1. OsSi$_4$P$_4$ (P1): r2SCAN atomic volume 17 Å3/atom
2. Nb$_4$BaO$_5$F (P4/mmm): r2SCAN with the coupling to phonons r2SCAN Sommerfeld coefficient 5.96 mJ/(mol K²)
3. IrSi$_3$As$_3$ (Cm): HSE06 theoretical electronic band gap 1.6 eV [lab value: band gap = 1.2 eV (powder, diffuse reflectance)]
4. Ruddlesden-Popper dibarium stannate (I4/mmm): a calculation of effective masses (r2SCAN on HSE06's structure, without spin-orbit coupling) smallest principal effective mass of holes 1.66 m0, largest principal effective mass of holes 2.61 m0, energy separation between the highest and second-highest valence bands at the VBM k-point 0.72 eV, minimum energy separation to the next conduction band for states near the CBM 1.06 eV, minimum VB1–VB2 splitting over states near the VBM 0.15 eV